Computed values

At the LDA level, MoW3S4Se4 (Pm) (+1.5% uniaxial deformation along [010], cell otherwise fixed) (remark: doubtful) shows a mean electron mass of 0.67 m_e. According to MS2, InCuS2 (P63/mmc) has a mean electron mass of 0.34 m_e. As measured, InCuS2 (I-42d) has an electron mass of 0.16 m_e. At the PBE level, Na2KSbCl6 (P4/m) shows a mean electron mass of 0.26 m_e. At the PBEsol level, AlGaInP3 (P3m1) shows a mean electron mass of 0.12 m_e. According to PBE, NbLaMg2O6 (C2/m) has a mean electron mass of 0.72 m_e. According to PBE+D3(BJ), Mo4Se7Te (Pm) (+4.5% biaxial strain in the (001) plane) (remark: doubtful: the gap is so narrow that the bands may be inverted) has a mean electron mass of 0.67 m_e. At the PBE level, monoclinic HfO2 (P21/c) ((010) plane strained biaxially by +1%, remaining dimensions unchanged) shows a mean electron mass of 1.52 m_e. At the PBEsol level, 2H-CuGaO2 (P63/mmc) (+3% biaxial strain in the (0001) plane) shows a mean electron mass of 0.48 m_e. According to LDA, GeSi4 (R3m) (+2% uniaxial strain parallel to [0001]) has a mean electron mass of 0.27 m_e. At the RPBE level, Tl9Sb2AsS9 (P3m1) (under biaxial strain of +2% in the (11-20) plane) shows a mean electron mass of 0.66 m_e. At the LDA level, Ti2ZrBa3O9 (Amm2) ((001) plane strained biaxially by +2%, remaining dimensions unchanged) shows a mean electron mass of 1.93 m_e. At the r2SCAN level, matlockite-type SrFBr (-2% uniaxial strain parallel to [110]) shows a mean electron mass of 0.52 m_e. At the PBE level, WTiZnO6 (Cm) (-1% uniaxial strain parallel to [100]) shows a mean electron mass of 1.52 m_e. At the PBE level, a two-dimensional crystal of MoWTe4 (biaxially strained in plane by -0.8%) shows a mean electron mass of 0.49 m_e. According to r2SCAN, a two-dimensional crystal of TiZr3S8 has a mean electron mass of 0.55 m_e. According to PBE, Hf3LaSrLiO9 (P3m1) (remark: doubtful) has a mean electron mass of 2.07 m_e. According to PBEsol, TiZrBa2O6 (P4/mmm) (+1% uniaxial strain parallel to [001]) (remark: doubtful) has a mean electron mass of 0.66 m_e. According to r2SCAN, NbBiPb2O6 (Amm2) has a mean electron mass of 0.59 m_e. At the PBE level, BiGaO4 (P3121) ((0001) plane strained biaxially by +3%, remaining dimensions unchanged) shows a mean electron mass of 0.45 m_e. According to PBE, Zr5SiN8 (F-43m) has a mean electron mass of 0.27 m_e. At the PBE+rVV10L level, PbSnBr4 (P2/m) shows a mean electron mass of 0.39 m_e. According to PBE, GaAlN2 (Cm) has a mean electron mass of 0.24 m_e. At the LDA level, HfGe2SiO8 (Pmmm) (+1.5% uniaxial strain along [001]) shows a mean electron mass of 0.33 m_e. At the RPBE level, NbInC2 (P63mc) (under biaxial strain of +2.4% in the (11-20) plane) (remark: doubtful) shows a mean electron mass of 0.66 m_e.